First-principles data

- Mg<sub>2</sub>CdSn<sub>3</sub>O<sub>6</sub> [Cm]: HSE06+D3(BJ) theoretical largest energy gap near the Fermi level 2.543 eV, theoretical HOMO-LUMO energy gap ΔE<sub>HL</sub> 2.543 eV
- Sc<sub>4</sub>GeO<sub>8</sub> [C2/m], V<sub>Sc</sub><sup>×</sup> (4-fold site), 26 atoms/cell: MS1 theoretical largest energy gap near the Fermi level 2.091 eV, theoretical HOMO-LUMO energy gap ΔE<sub>HL</sub> 1.409 eV
- InSiTe<sub>3</sub> [P-31m], Sr<sub>In</sub>, Sr doping level: 12.5%: HSE06+D3(BJ) theoretical largest energy gap near the Fermi level 0.851 eV, theoretical HOMO-LUMO energy gap ΔE<sub>HL</sub> 0.000 eV
- LiTlCl<sub>4</sub> [C2/m], Li<sub>i</sub><sup>×</sup>, 36 atoms/cell: HSE06+D3(BJ) theoretical largest energy gap near the Fermi level 2.345 eV, theoretical HOMO-LUMO energy gap ΔE<sub>HL</sub> 0.000 eV
- Ga<sub>4</sub>Al<sub>3</sub>As<sub>7</sub> [Imm2], Si<sub>As</sub> (site 4 of 7), sublattice concentration 1/14: PBEsol theoretical largest energy gap near the Fermi level 0.842 eV, theoretical HOMO-LUMO energy gap ΔE<sub>HL</sub> 0.000 eV
- ordered GaP<sub>0.875</sub>As<sub>0.125</sub> [P1], As<sub>P</sub><sup>×</sup> (site 4 of 7), 32 atoms/cell: HSE06 theoretical largest energy gap near the Fermi level 2.146 eV, theoretical HOMO-LUMO energy gap ΔE<sub>HL</sub> 2.146 eV
- stannite Cu<sub>2</sub>ZnSiTe<sub>4</sub> [I-42m], Co<sub>Zn</sub>, sublattice concentration 1/4: HSE06 theoretical largest energy gap near the Fermi level 0.854 eV, theoretical HOMO-LUMO energy gap ΔE<sub>HL</sub> 0.854 eV, total magnetic moment per cell 3 μ_B, max. atomic spin moment m<sub>s</sub> 2.480 μ_B [measured: undoped Cu2ZnSiTe4 (stannite, I-42m): band gap = 1.47 eV (300 K, direct)]
- ordered CdSe<sub>0.8</sub>Te<sub>0.2</sub> [I-4]: PBEsol theoretical largest energy gap near the Fermi level 0.483 eV, theoretical HOMO-LUMO energy gap ΔE<sub>HL</sub> 0.483 eV [measured: CdSe0.8Te0.2 (alloy, P63mc): band gap = 1.56 eV (film, optical absorption)]